1. SrSnP2O8 in C2/m: GGA-PBEsol volume 13.3 Å³/atom; vs experimental value: SrSnP2O8 (C2/c): volume 13.23 Å³/atom (293 K, diffraction)
2. GaAsS4 in I-4: r2SCAN+D4 volume 23.4 Å³/atom
3. La2Pd2PAsO2 in P4mm: SevenNet-0 (machine-learned potential) (remark: doubtful: it relaxed to a cell whose proportions differ from the given one's by over 8%) volume 19.0 Å³/atom
4. Ga2Se2S3 in C2/m: rVV10 volume 23.5 Å³/atom
5. SiGe in P2_1: Tersoff (force field) volume 19.8 Å³/atom
6. SrCaBiI in R3m: PET-OMAD-S (machine-learned potential) volume 36.7 Å³/atom
7. CoPdNi4 in Cmmm, (001) plane strained biaxially by +1.5%: HISS (remark: doubtful: the cell isn't fully relaxed) volume 12.9 Å³/atom
8. SiF4 in I-43m, at 4 GPa: rVV10 volume 12.6 Å³/atom; vs experimental value: SiF4 (I-43m) at ambient pressure: volume 15.83 Å³/atom (diffraction)
9. MgCdSe2 in P-4m2: WC volume 27.0 Å³/atom
10. Cd2STe in Pmn2_1, at a pressure of 2 GPa: HSE06 volume 28.9 Å³/atom
11. rhombohedral BaTiO3 in R3m, +0.5% uniaxial strain parallel to [11-20]: rigid-ion Morse (force field) (remark: doubtful) volume 12.9 Å³/atom; vs experimental value: unstrained BaTiO3 (R3m): volume 12.84 Å³/atom (diffraction)
12. MgYScHfO6 in R3: LDA volume 11.7 Å³/atom
13. Ag2InGaSSe3 in P1: r2SCAN-L volume 25.6 Å³/atom
14. LiMgSeI in R3m: HSE06 volume 28.8 Å³/atom
15. RbPbSbCl6 in P312, at a pressure of 1 GPa: GGA-PBEsol volume 32.3 Å³/atom
16. Be2Si2P3Sb in C2: GGA-PBEsol volume 18.2 Å³/atom